Calculated properties

compound  space group  case  experimental value  theory  remark  result
NiAg$_3$In$_8$  No. 5  under uniaxial strain of -1% in the [001] direction  -  PBEsol  -  energy relative to the unstrained cell 0.298 meV/atom; uniaxial stress, positive in tension -0.358 GPa
Al4NPAs2  R3m  -  -  r2SCAN  -  formation energy -0.60 eV per atom
MnO2  P42nm  -1.5% biaxial strain in the (001) plane  -  r2SCAN  doubtful  energy relative to the unstrained cell 6.191 meV/atom
HfZrTi$_2$O$_8$  No. 21  -  -  PBE  doubtful  hole mass (harmonic mean over directions) 2.750 m_e
Pb$_2$GeSn  No. 160  -  -  PET-MAD-S 1.6 (machine-learned potential)  -  lowest optical phonon at the zone centre (negative if imaginary) 27.08 cm⁻¹
lanthanum yttriate  No. 156  under 7.5 GPa pressure  -  GW (G0W0@PBE)  -  calculated smallest direct gap 6.034 eV
ZnS  P63mc  started as P63mc (form 1)  volume = 19.78 Å³/atom (16-layer polytype, diffraction)  Stillinger-Weber (force field)  -  volume 19.8 Å³ per atom
hcp metallic silver  -  -  Ag (Fm-3m): bulk modulus = 105 GPa  MACE-MPA-0 (machine-learned potential)  -  bulk modulus 80 GPa
Pb$_3$HfNb$_2$O$_9$  No. 123  under 10 GPa pressure  -  PBE  -  volume 13.2 Å³ per atom
SnPtTe$_4$  No. 10  under uniaxial strain of +1.2% in the [010] direction  -  LAK  -  calculated band gap 0.00 eV
ScTl$_3$C$_3$  No. 194  -  -  PBEsol  doubtful: it includes the strain energy of another functional's geometry  formation energy 1.02 eV per atom
Mg$_3$Zn$_5$O$_8$  No. 6  under uniaxial strain of +1% in the [001] direction  -  PBEsol  -  mean electron effective mass 0.24 electron masses
TaSiAs  P4/nmm  -0.5% biaxial strain in the (001) plane  -  PBE  -  density of states within about 0.2 eV of the Fermi level 0.238 states/eV per atom
Ir$_2$Pd  No. 139  under uniaxial strain of -4.5% in the [001] direction  -  SCAN  -  density of states within about 0.2 eV of the Fermi level 0.979 states/eV per atom; energy relative to the unstrained cell 26.95 meV/atom; uniaxial stress, positive in tension -14.02 GPa
21R-carborundum  No. 160  (0001) plane strained biaxially by -1%  unstrained SiC (phase not stated): electron mass = 0.6 m_e  RPBE  -  mean electron effective mass 0.51 electron masses
TiSi$_2$C$_3$  No. 156  -2.25% biaxial strain in (0001), no Poisson relaxation  -  PBEsol  -  mean electron effective mass 1.64 electron masses
LiNbO3  P4mm  -  LiNbO3 (R3c): density = 4.63 g/cm³ (single crystal)  PBE  -  density 3.816 g/cm³; mean distance to the nearest neighbour 1.929 Å; lattice constant a 3.921 Å; lattice constant c 4.184 Å; shortest distance from Nb to another atom 1.783 Å
WMoS$_4$  -  nanosheet  -  PBE  without LO-TO splitting  highest zone-center phonon frequency 447 cm⁻¹
IrS2  P-3m1  -  -  LDA  -  density of states at the Fermi level 0.450 states/eV per atom; mean Fermi velocity 4.896 10⁵ m/s
NaAuC$_2$N$_2$  No. 148  -  -  optB88-vdW  -  calculated band gap 1.51 eV
Li5F3Cl2  R-3m  at 6 GPa  -  PBEsol  -  mean electron effective mass 0.74 electron masses
HfCoNi$_2$Si$_4$  No. 6  under 20 GPa pressure  -  PBEsol  -  volume 11.6 Å³ per atom
WSiC$_2$  No. 8  -  -  LAK  doubtful: it includes the strain energy of another functional's geometry  formation energy 0.28 eV per atom
SeS2  C2  P1 order with 33% unlike pairs  -  PBE+D3(BJ)  -  volume 23.8 Å³ per atom
Mn$_3$Ni$_3$Sn$_2$  No. 6  -  -  r2SCAN  -  density of states within about 0.2 eV of the Fermi level 0.512 states/eV per atom; spin polarisation near the Fermi level -9.36 %; largest spin moment on one atom 3.769 μB
Sr$_2$ZrTiO$_6$  No. 87  under uniaxial strain of -0.5% in the [001] direction  -  rigid-ion Morse (force field)  -  volume 13.1 Å³ per atom
Al$_4$SbAs$_3$  No. 215  (001) plane strained biaxially by -0.75%  -  r2SCAN  -  energy relative to the unstrained cell 0.960 meV/atom; mean in-plane stress, positive in tension -0.846 GPa
high quartz (silicon(IV) oxide)  -  -  volume = 13.23 Å³/atom (diffraction)  SevenNet-0 (machine-learned potential)  -  volume 14.0 Å³ per atom
MgSrO$_4$  No. 97  -  -  r2SCAN  -  volume 11.6 Å³ per atom
magnesium copper oxide MgCuO2  Pm, No. 6  -  -  PBE  -  volume 12.4 Å³ per atom
TaVW$_2$  No. 47  -  -  LDA (VWN)  -  density of states within about 0.2 eV of the Fermi level 0.894 states/eV per atom; mean Fermi velocity 5.050 10⁵ m/s
Ga4TeSeS2  P3m1  -  -  GW (G0W0@PBE)  -  calculated smallest direct gap 1.243 eV